Simulation summary

When HfAl (Cmcm) is measured, the formation enthalpy is -79.79 kJ/mol (direct synthesis calorimetry). At the DFT (PBEsol) level, HfAl (P-6m2) shows a formation energy from the elements of -0.3 eV/atom.